Compound  Symmetry  Functional  ΔE_f [eV per atom]  measured
KRbI3  Cm  r²SCAN+rVV10  -1.28  -
Bi2Te3  P-3m1  r²SCAN+D4  -0.27  Bi2Te3 (R-3m): formation enthalpy -79.21 kJ/mol (powder, 298 K, EMF of concentration cells)
LiNH3I  Cmc2_1  vdW-DF-cx  -0.68  -
Hg2Zn3(CN)4Cl2  Cm  r²SCAN+rVV10  0.02  -
titanite-type NaTiO5P  -  r2SCAN meta-GGA  -2.81  -
BiLi2SBr3  P3m1  r²SCAN+D4  -1.23  -
orthorhombic NiGe  -  r2SCAN meta-GGA  -0.26  -
Li2NaBrCl2  Cmc2_1  r2SCAN meta-GGA  -1.95  -